Crystal & Symmetry & System & Method & Remark & Result & measured \\
\hline
C4HN5 & P21/c & 4 GPa & PET-OMAD-S+D3(BJ) (machine-learned potential) & - & average volume per atom 10.0 Å³ per atom & C4HN5 (P21/c) at ambient pressure: volume 12.52 Å³/atom (110 K, diffraction) \\
HfZnLaAs3 & P21/m & -1.2% strain applied along the [001] axis & DFT (r2SCAN) & - & cell parameter a 8.102 Å; cell length b 3.972 Å; c lattice constant 8.822 Å; ρ_calc 7.356 g cm⁻³; average distance from each atom to its closest neighbor 2.634 Å; shortest La–neighbor distance in the first coordination shell 3.023 Å & - \\
MoTaS2Se2 & R3m & - & rev-vdW-DF2+SOC & - & average DOS within approximately ±0.2 eV of the Fermi level 0.409 states/eV per atom & - \\
ZrTi2Pt2NiGe3 & P1 & P1 order with 56% unlike pairs & hybrid DFT (HSE06) & - & ρ_calc 9.165 g cm⁻³; average distance from each atom to its closest neighbor 2.489 Å; cell parameter a 7.228 Å; cell length b 7.238 Å; c lattice constant 7.245 Å & - \\
SnNiCo & F-43m & - & PET-OMat-S (machine-learned potential) & not the ground state; without LO-TO splitting & maximum zone-center phonon frequency (no LO-TO splitting) 237 cm^-1 & - \\
CrMgF5 & C2/c & - & vdW-DF-C09 & - & largest local spin magnetic moment μ_spin 2.716 Bohr magnetons & - \\
SnNb4C3 & P63/mmc & - & PET-OMAD-S (machine-learned potential) & - & Voigt–Reuss–Hill shear modulus 102.2 GPa; Hill Young's modulus E_H 261.4 GPa; elastic modulus C11 332.4 GPa; elastic modulus C12 119.0 GPa; elastic modulus C13 143.1 GPa; elastic modulus C33 298.4 GPa & - \\
Zr2HfSe6 & P-31c & +2% biaxial strain parallel to (0001) & r2SCAN+D3(BJ) & - & hole effective mass m_h* harmonically averaged over directions 0.548 m_0; energy relative to the unstrained structure 8.430 meV atom⁻¹; average in-plane stress (tensile positive) 2.632 GPa & - \\